Simulation summary

Formula	Space group	System	Functional	Result	expt.
AlSi2O5(OH)	P-1	-	r2SCAN+rVV10	ΔHf -2.85 eV atom⁻¹	formation enthalpy = -5643.8 kJ/mol for Al2Si4O10(OH)2 (pyrophyllite, 298 K, calorimetry)
CsGe3Pt4	P4/mmm	-	r2SCAN+rVV10	spin polarization of the current (negative for minority spin) 0.0 %; root-mean-square Fermi speed ⟨v_F²⟩^(1/2) 4.72 10⁵ m/s; smallest principal plasma frequency 2.25 eV; ρλ 20.7 10⁻¹⁶ Ω m²; ρ0λ along the optimal transport axis 16.9 10⁻¹⁶ Ω m²; ρλ along the worst axis 38.4 10⁻¹⁶ Ω m²	-
Ba2Sb	I4/mmm	-	r2SCAN+rVV10	ρ_calc 5.15 g cm⁻³; decomposition energy (negative if stable) 22 meV atom⁻¹; atomization energy per atom 3.52 eV atom⁻¹; DOS(EF) 0.45 per eV per atom	density = 5.23 g/cm³ (La2Sb type, X-ray diffraction)
Cu3K3S4	P-6m2	-	r²SCAN	ΔHf -0.74 eV atom⁻¹	-
B2Li3O6Sc	P-3	-	r²SCAN	calculated direct band gap 5.50 eV	-
CdGe2Tm2	P4/mbm	-	r²SCAN	V/N 21.3 Å^3/atom	-
Hg2Se4Sn	I-4	-	r2SCAN+rVV10 with independent particles and HSE06's gap	IPA optical dielectric constant 9.06; polarization anisotropy of the absorption onset 0.14 eV; theoretical maximum solar cell efficiency for a film 500 nm thick 29.7 %; absorption coefficient at 589 nm 7.89 per μm	-
Cs2LiNbO4	Cmc2_1	-	r²SCAN	pressure coefficient of the mean refractive index 17.60 10⁻³ per GPa; stress-optical constant C_max 10.92 per TPa; highest AO figure of merit for longitudinal acoustic waves 13.76 10⁻¹⁵ s³/kg; Brillouin figure (n⁷p²/ρv)_max 182.5 10⁻⁹ m² s/kg	-
Br2S2Sn3	C2/m	-	r²SCAN	high-frequency dielectric constant 8.59	-
titanium orthosilicate	Cmmm	-	r²SCAN	V/N 9.1 Å^3/atom	-
B1 thorium(IV) carbide	-	-	PBEsol, at 300 K with vibrations	vibrationally corrected PBEsol equilibrium volume at room temperature 18.69 Å^3/atom	-
sodium tetrachloroiodate	I4/mcm	-	r2SCAN+rVV10	ΔHf -0.96 eV atom⁻¹	-
antimonyl bromide	Ama2	start: r²SCAN	GW (G0W0@r2SCAN)	calculated energy band gap 3.42 eV	-
WO3	R3c	-	HSE06	calculated energy band gap 3.74 eV	WO3 (P21/c): band gap = 2.7 eV
GeHfTe4	Cmc2_1	-	r2SCAN+rVV10	m*_DOS,e 0.67 m0; lightest principal electron mass 0.33 m0; electron effective mass in the heaviest direction 0.55 m0; splitting between the lowest and next conduction bands at the conduction band minimum 0.00 eV; hole density-of-states effective mass 0.51 m0; mh* along the lightest direction 0.29 m0	-
BBeN2Na	Fmmm	-	r²SCAN	ρ_calc 2.32 g cm⁻³; decomposition energy (negative if stable) 3 meV atom⁻¹; atomization energy per atom 5.16 eV atom⁻¹	-
barium diazenide	C2/c	-	r2SCAN+D3, from the optical spectrum	intraband plasma energy ħω_p 4.73 eV	-
Ba2Bi3	Immm	-	r2SCAN+rVV10	ΔHf -0.95 eV atom⁻¹	-
C2ClLa2	C2/m	-	r²SCAN	ΔHf -1.14 eV atom⁻¹	-
F6LuNa3	R3	-	r2SCAN+rVV10	minimum optical phonon frequency at q = 0 134 cm^-1; max. Gamma-point phonon frequency (incl. LO/TO splitting) 484 cm^-1	-
InO4PZn	Pna2_1	-	r2SCAN+rVV10	V/N 14.7 Å^3/atom	-
BrFNbO	Imm2	-	HSE06	calculated energy band gap 1.78 eV	-
Br2PdPtS	Cm	temperature: 300, bands: hse06, carriers: electrons, doping: 19	perturbation theory (r2SCAN)	optical dielectric constant (AMSET input) 8.1	-
rock-salt zirconium mononitride	-	-	isotropic Eliashberg theory in r2SCAN	r2SCAN superconducting transition temperature from isotropic Eliashberg theory 13.6 K	superconducting temperature = 9.6 K (cubic, combustion-synthesized powder)
Pb3GeS4	P213	-	r2SCAN+rVV10	static relative permittivity 39.8	-
Mo2ReAl2Si4	C222	-	GGA-PBEsol	calculated energy band gap 0.00 eV	-
KGeBr3	Cc	-	r2SCAN+rVV10	V/N 33.1 Å^3/atom	-
lithium hexatitanate	C2/m	-	r2SCAN+rVV10	ΔHf -3.20 eV atom⁻¹	-
NiP8	I-4	-	r²SCAN	ρ_calc 3.24 g cm⁻³; atomization energy per atom 3.58 eV atom⁻¹; DOS(EF) 0.04 per eV per atom	-
As5Cd6Cs2	R-3m	-	r²SCAN	V/N 29.3 Å^3/atom	-
TlAuCl4	C2/m	-	r2SCAN+rVV10	V/N 27.7 Å^3/atom	TlAuCl4 (C2/c): volume = 28.26 Å³/atom (diffraction)
Zn2Se4O9	C2	gap: G0W0	the Bethe-Salpeter equation (on r2SCAN's bands, from G0W0's gap)	calculated first bright exciton energy (based on the G0W0 gap) 2.93 eV	-